Computed values

We ran HISS on LiMnCl6 in C2/m, No. 12 and found that its net magnetic moment is 0.25 μB per atom.

When Ti4PAsBiSb in P2/m, No. 10 (+3% (001) biaxial strain, out-of-plane dimension fixed) is calculated with LAK, the density of states within about 0.2 eV of the Fermi level is 0.636 states/eV per atom.

When Lu2VAsO8 in I-4m2, No. 119 is calculated with r²SCAN+D3(BJ)-ATM, the mean electronic relative permittivity is 3.786, the long-wavelength refractive index (mean over directions) is 1.946 and the birefringence (extraordinary less ordinary index) is 0.156.

We ran DD-r²SCANH on InAl4Sb5 in I-4m2 and found that its calculated smallest direct gap is 1.771 eV.

When KLiBe2Sb2 in P-3m1, No. 164 is calculated with MS0, the volume is 22.3 Å³ per atom.

We ran DFT-PBEsol on Ca3Se2Te in P-3m1, No. 164 and found that its volume is 27.1 Å³ per atom.

We ran DFT-PBEsol on TaRu5Al4 in P4/mmm and found that its lowest optical phonon at the zone centre (negative if imaginary) is 68.70 cm⁻¹.

We ran DFT-PBEsol on ordered Sc0.5In0.5N in P3m1, No. 156 (uniaxial strain ε = -4.5% along [1-100]) and found that its energy relative to the unstrained cell is 12.60 meV/atom and its uniaxial stress, positive in tension is -5.709 GPa.

We ran DFT-r2SCAN on YCoIn2 in Cmcm (remark: without LO-TO splitting) and found that its highest zone-center phonon frequency is 203 cm⁻¹.

We ran DFT-HSE06 on WC-type NbN (+3.6% shear deformation between [11-20] and [0001]) (remark: without LO-TO splitting) and found that its highest zone-center phonon frequency is 600 cm⁻¹.

We ran mBJ on K2CaH3F in Immm (-0.5% biaxial strain in the (001) plane) and found that its calculated smallest direct gap is 5.732 eV.

When In3ScAl2Sb6 in Pmm2, No. 25 is calculated with DFT-r2SCAN (remark: without LO-TO splitting), the highest zone-center phonon frequency is 302 cm⁻¹.

When TiNbAl2 in P4/mmm is calculated with DFT-r2SCAN, the resistivity times mean free path, ρλ (in the basal plane) is 11.22 10⁻¹⁶ Ω m² and the resistivity times mean free path, ρλ (along c) is 9.503 10⁻¹⁶ Ω m².

We ran HISS on ZnPb3S3Se in R3m (remark: doubtful: it relaxed to a cell whose proportions differ from the given one's by over 8%) and found that its calculated band gap is 1.02 eV.

We ran PBEsol+D3(BJ) on Cs2HgPbCl6 in Fm-3m, No. 225 and found that its mean electron effective mass is 0.29 electron masses.

When unstrained CuSbS2 (Pnma) is measured, the band gap is 1.5 eV (approximate). When chalcostibite CuSbS2 (under biaxial strain of -2.4% in the (001) plane) is calculated with DD-r²SCANH, the calculated band gap is 1.66 eV.

We ran DFT-r2SCAN on Pt2CuAs in Fm-3m, No. 225 and found that its formation energy is -0.03 eV per atom.

When MgHgCdS3 in Imm2, No. 44 (in the MgHgZnS3 lattice) is calculated with DFT-PBEsol (remark: without LO-TO splitting), the highest zone-center phonon frequency is 401 cm⁻¹.

When LaTi5Al4 in P4/mmm, No. 123 is calculated with DFT-PBEsol (remark: without LO-TO splitting), the highest zone-center phonon frequency is 318 cm⁻¹.

When Mg4Te5O3 in R3, No. 146 is calculated with PET-OMAD-S (machine-learned potential), the highest zone-centre vibration of the computed cell is 409.2 cm⁻¹.

When La2NiGaC in P4/mmm, No. 123 is calculated with DFT-HSE06, the formation energy is -0.32 eV per atom.

We ran TM on Fe5Ge in Cmmm, No. 65 and found that its net magnetic moment is 1.98 μB per atom.

We ran DFT-PBEsol on BiAlO3 in P4mm, No. 99 (P = 5 GPa) and found that its calculated smallest direct gap is 2.412 eV.

We ran r²SCAN+D3(BJ) on InGa2Al3Se3S3 in P31m, No. 157 and found that its mean electron effective mass is 0.54 electron masses.

When IrPt in R-3m is calculated with DFT-r2SCAN, the volume is 14.8 Å³ per atom.

When V5NbC2N4 in Amm2, No. 38 (in the Ta5NbC2N4 lattice) is calculated with DFT-HSE06, the calculated band gap is 0.00 eV.

When ordered LiCl0.5I0.5 in I-42d, No. 122 is calculated with DFT-r2SCAN, the volume is 26.2 Å³ per atom.

As measured, unstrained AlAsO4 (P3121) has a volume of 13.66 Å³/atom (diffraction). When alpha-AlAsO4 (under biaxial strain of +0.75% in the (0001) plane) is calculated with PET-OMat-S (machine-learned potential), the volume is 14.8 Å³ per atom.

We ran PET-OMat-S (machine-learned potential) on CaAsH in P2_1/m, No. 11 (in the SrAsH lattice) (remark: without LO-TO splitting) and found that its highest zone-center phonon frequency is 1885 cm⁻¹.

We ran SevenNet-l3i5 (machine-learned potential) on TaNbCo3Ni in R3m, No. 160 and found that its elastic constant C44 is 67.75 GPa, its Poisson's ratio (Hill average) is 0.352, its longitudinal speed of sound in a polycrystal is 5.554 km/s, its transverse speed of sound in a polycrystal is 2.656 km/s and its elastic Debye temperature is 380.5 K.

When LiCdIrH6 in F-43m is calculated with BLYP+D3(BJ)+SOC (remark: without LO-TO splitting), the highest zone-center phonon frequency is 2130 cm⁻¹.

When BaLa in P-3m1, No. 164 (in the BaSr lattice) is calculated with DFT (LDA), the density of states within about 0.2 eV of the Fermi level is 1.826 states/eV per atom.